[SevenNet-l3i5 (machine-learned potential)] HfNbTi2O8 (space group Cm) (remark: without LO-TO splitting): highest optical phonon frequency at Γ = 788 cm^-1
[DFT-PBEsol] h-ScN (remark: doubtful): direction-averaged optical dielectric constant = 8.226, zero-frequency electronic refractive index (directional average) = 2.868; vs observed: ScN (Fm-3m): electronic permittivity 8.3 (film, spectroscopic ellipsometry), refractive index 2.46
[DFT-PBE] TaNbCN (space group Pmm2, no. 25), +2.4% (010) biaxial strain: calculated band gap = 0.00 eV
[LDA (VWN)] ordered InTe0.25Se0.25S0.5 (space group P3m1, no. 156) (remark: doubtful: the gap is so narrow that the bands may be crossed or inverted): calculated lowest direct bandgap = 0.109 eV
[DFT-PBE] NiSi (space group Pmmn, no. 59) (remark: doubtful: it includes the strain energy of another functional's geometry): enthalpy of formation = -0.44 eV/atom; vs observed: NiSi (Pnma): formation enthalpy -20.6 kcal/mol (298 K)
[PET-OMat-S (machine-learned potential)] ilmenite-type NaBiO3, strained +3.6% in shear between [11-20] and [1-100]: energy difference ΔE with respect to the unstrained lattice = 2.221 meV per atom, σ_shear = 1.295 GPa
[r2SCAN+D3(BJ)] Ga6TeSe2S3, 2D sheet: calculated lowest direct bandgap = 2.415 eV
[DFT (LDA)] white tin (Sn): elastic tensor component C13 = 37.35 GPa, elastic tensor component C33 = 93.82 GPa, elastic tensor component C44 = 26.43 GPa, ν_H = 0.316; vs observed: C13 44 GPa (white tin, single crystal, 288 K), C33 88.4 GPa (β-Sn (white), 300 K), C44 22 GPa (tetragonal, single crystal, 293 K), Poisson's ratio 0.36
[DFT-PBE] Ag6SiCrO8 (space group R3, no. 146), in the Ag6SiMoO8 lattice (remark: doubtful): mean nearest-neighbor separation = 1.862 Å, mean bond length between the Cr site and its 4 nearest neighbours = 1.678 Å
[DFT-PBE] Si3C (space group P3m1, no. 156), under 1.5 GPa: electronic density of states near the Fermi level (within about 0.4 eV) = 0.238 states/eV per atom
[PET-OMat-S (machine-learned potential)] Zn6S2Se3Te (space group Cm, no. 8): lowest q = 0 optical phonon frequency ν_opt (minus sign if imaginary) = 45.32 cm^-1
[DFT (LDA)] Ag2YInS4 (space group I-4, no. 82) (remark: without LO-TO splitting): highest optical phonon frequency at Γ = 324 cm^-1
[PET-MAD-S 1.6 (machine-learned potential)] Mn2FeNi (space group P4/mmm, no. 123), +1% (100) biaxial strain: energy difference ΔE with respect to the unstrained lattice = 2.254 meV per atom, mean in-plane normal stress in the tension-positive convention = 3.453 GPa
[optB88-vdW] SiO2 (space group Pccn), +2% biaxial strain in the (100) plane: average volume per atom = 14.1 A^3/atom; vs observed: unstrained SiO2 (P3121): volume 12.62 Å³/atom (diffraction)
[rev-vdW-DF2] NiMn (space group Amm2, no. 38): average volume per atom = 11.0 A^3/atom; vs observed: NiMn (P4/mmm): volume 11.89 Å³/atom (diffraction)
[WC] ordered Al1.5Ga0.5S3 (space group R3, no. 146): hole effective mass (harmonic mean over directions) = 0.662 m0
[DFT-PBEsol] GaAlB2N4 (space group Amm2), +1% uniaxial strain along [100]: low-frequency dielectric constant = 10.6
[PBEsol+D3] Al3P2As (space group Imm2): lowest q = 0 optical phonon frequency ν_opt (minus sign if imaginary) = 103.1 cm^-1
[SevenNet-l3i5 (machine-learned potential)] CuPt-ordered GaAlAs2 (space group R3m), -2.25% uniaxial strain along [0001]: energy difference ΔE with respect to the unstrained lattice = 3.539 meV per atom, uniaxial stress (tension positive) = -2.099 GPa
[MACE-MPA-0 (machine-learned potential)] FeMnPdNi (space group Pmmm): K_0 = 150 GPa
[DFT-PBEsol] Li2HfWS6 (space group R3, no. 146): calculated band gap = 0.63 eV
[DFT-PBEsol] FeGa2Te4 (space group P-42m, no. 111), under 6 GPa: magnetic moment = 0.00 μB/atom
[PBE+D3(BJ)] Mo4S3Se3Te2 (space group Pm): enthalpy of formation = -0.68 eV/atom
[HSE06@PBE] GaAl2As2P (space group Cm, no. 8), under uniaxial strain of +1.2% in the [100] direction: calculated band gap = 2.05 eV
[SCAN] MgZn3O4 (space group Pmm2), -1.5% biaxial strain in the (001) plane: effective mass of electrons = 0.24 m0
[MACE-MPA-0 (machine-learned potential)] GaAl2Sb2As (space group Imm2, no. 44): Voigt–Reuss–Hill shear modulus = 26.96 GPa, VRH-averaged elastic modulus E = 69.36 GPa
[PET-MAD-S 1.6 (machine-learned potential)] Sn3ZnSeTe3 (space group R3m, no. 160) (remark: without LO-TO splitting): highest optical phonon frequency at Γ = 212 cm^-1
[MACE-MPA-0 (machine-learned potential)] SbCrN (space group P4/nmm, no. 129): lowest q = 0 optical phonon frequency ν_opt (minus sign if imaginary) = -106.8 cm^-1
[DFT-r2SCAN] Y2Sc2GaN5 (space group C2/m): mean bond length between the Ga site and its 6 nearest neighbours = 2.291 Å
[DFT-PBEsol] LiScO2 (space group Pnma, no. 62): Debye temperature from elastic wave velocities = 571.4 K
[TPSS] HfSiC2 (space group Cm, no. 8) (remark: doubtful): effective mass of electrons = 0.74 m0
[DFT-PBEsol] WC-type VN (remark: doubtful): electronic density of states near the Fermi level (within about 0.2 eV) = 0.153 states/eV per atom